First-principles data

Within HLE16, h-BN-type magnesium monoxide (biaxial ε_∥ = -1.5%, (11-20) plane) is found to have a calculated lowest direct band-gap energy E_dir of 5.382 eV. In the lab, unstrained MgO (Fm-3m) shows a band gap of 7.8 eV.